{"compound": "B2NP", "space_group": "P-4m2, No. 115", "system": "biaxial ε_∥ = -1%, (001) plane", "method": "PET-MAD-S 1.6+D3(BJ) (machine-learned potential)", "atomic volume [Å³/atom]": 8}
{"compound": "In2NSb", "space_group": "R3m, No. 160", "method": "PET-OMat-S (machine-learned potential)", "atomic volume [Å³/atom]": 25}
{"compound": "half-Heusler PdScSb", "method": "PBEsol+SOC", "atomic volume [Å³/atom]": 21}
{"compound": "B1 HfC", "system": "at 16 GPa", "method": "PBE+SOC", "atomic volume [Å³/atom]": 12}
{"compound": "Al2PAs", "space_group": "I-42d, No. 122", "method": "DFT (PBEsol)", "atomic volume [Å³/atom]": 22}
{"compound": "LiBeSb", "space_group": "P4/nmm", "measured": "LiBeSb (P63mc): volume = 16.78 Å³/atom (diffraction)", "method": "rSCAN", "atomic volume [Å³/atom]": 18}
{"compound": "bcc V", "system": "uniaxially strained by +1.5% along [001]", "measured": "unstrained V (Im-3m): volume = 13.78 Å³/atom (diffraction)", "method": "DFT (r2SCAN)", "atomic volume [Å³/atom]": 13}
{"compound": "L12 AuCu3", "space_group": "Pm-3m", "system": "at 12 GPa", "measured": "AuCu3 (Pm-3m) at ambient pressure: volume = 13.08 Å³/atom (diffraction)", "method": "DFT (PBEsol)", "atomic volume [Å³/atom]": 12}
{"compound": "beta-HgS", "space_group": "F-43m, No. 216", "measured": "volume = 25.05 Å³/atom (diffraction)", "method": "DFT (PBEsol)", "atomic volume [Å³/atom]": 26}
{"compound": "rock-salt TaC", "system": "biaxial ε_∥ = +0.5%, (001) plane", "measured": "unstrained TaC (Fm-3m): volume = 11.04 Å³/atom (diffraction)", "method": "revPBE", "atomic volume [Å³/atom]": 11}
{"compound": "inverse perovskite InSc3C", "method": "DFT (PBE)", "atomic volume [Å³/atom]": 19}
{"compound": "PdHfSi", "space_group": "F-43m, No. 216", "measured": "PdHfSi (Pnma): volume = 16.05 Å³/atom (diffraction)", "method": "PET-OMAD-S (machine-learned potential)", "atomic volume [Å³/atom]": 18}
{"compound": "Cd2ZnBa3", "space_group": "P-3m1, No. 164", "method": "DFT (PBEsol)", "atomic volume [Å³/atom]": 35}
{"compound": "phi-AgIn2", "space_group": "I4/mcm", "system": "at 4 GPa", "measured": "AgIn2 (I4/mcm) at ambient pressure: volume = 22.17 Å³/atom (diffraction)", "method": "DFT (PBEsol)", "atomic volume [Å³/atom]": 21}
{"compound": "WC-type HfS", "method": "DFT (PBE)", "atomic volume [Å³/atom]": 17}
{"compound": "NbTaTiC3", "space_group": "I4mm, No. 107", "method": "PET-OMat-S (machine-learned potential)", "atomic volume [Å³/atom]": 11}
{"compound": "Li8SeS3", "space_group": "Pm-3m, No. 221", "method": "DFT (PBE)", "atomic volume [Å³/atom]": 16}
{"compound": "wurtzite BP", "space_group": "P63mc", "measured": "BP (F-43m): volume = 11.77 Å³/atom (diffraction)", "method": "PET-OMat-S (machine-learned potential)", "atomic volume [Å³/atom]": 12}
{"compound": "YTl", "space_group": "R-3m", "measured": "YTl (Pm-3m): volume = 26.39 Å³/atom (diffraction)", "method": "DFT (LDA)", "atomic volume [Å³/atom]": 25}
{"compound": "ZrTaC2", "space_group": "P4/mmm, No. 123", "method": "DFT (PBE)", "atomic volume [Å³/atom]": 12}
{"compound": "3C-SiC", "space_group": "F-43m", "system": "at 2 GPa", "measured": "SiC (F-43m) at ambient pressure: volume = 10.35 Å³/atom (diffraction)", "method": "DFT (PBE)", "atomic volume [Å³/atom]": 10}
{"compound": "rock-salt PbSe", "measured": "volume = 28.45 Å³/atom (120 K, diffraction)", "method": "TPSS", "atomic volume [Å³/atom]": 29}
{"compound": "Hg2TeSe", "space_group": "P-4m2, No. 115", "method": "DFT (PBEsol)", "atomic volume [Å³/atom]": 32}
{"compound": "Al4PAs3", "space_group": "I-42m", "method": "GFN1-xTB (tight binding)", "atomic volume [Å³/atom]": 22}
{"compound": "AlGa2N3", "space_group": "P3m1, No. 156", "system": "biaxial ε_∥ = +3%, (0001) plane", "method": "DFT (PBEsol)", "atomic volume [Å³/atom]": 12}
{"compound": "InN", "measured": "volume = 15.39 Å³/atom (diffraction)", "method": "DFT (PBEsol)", "atomic volume [Å³/atom]": 15}
{"compound": "RhTe", "space_group": "P6_3/mmc, No. 194", "measured": "volume = 19.51 Å³/atom (diffraction)", "method": "PET-OMAD-S (machine-learned potential)", "atomic volume [Å³/atom]": 20}
{"compound": "GaInN2", "space_group": "R3m, No. 160", "system": "uniaxially strained by -0.5% along [0001]", "method": "GFN1-xTB (tight binding)", "atomic volume [Å³/atom]": 15}
{"compound": "HfSiC2", "space_group": "P3m1, No. 156", "system": "at 2 GPa", "method": "PET-OMAD-S (machine-learned potential)", "atomic volume [Å³/atom]": 13}
{"compound": "Sc2BC2", "space_group": "I4/mmm, No. 139", "method": "vdW-DF-C09", "atomic volume [Å³/atom]": 12}
{"compound": "Fe4Nb4Sb3As", "space_group": "P-43m, No. 215", "method": "DFT (PBEsol)", "atomic volume [Å³/atom]": 17}
{"compound": "Mg2STe", "space_group": "P-4m2, No. 115", "method": "PET-MAD-S 1.6 (machine-learned potential)", "atomic volume [Å³/atom]": 28}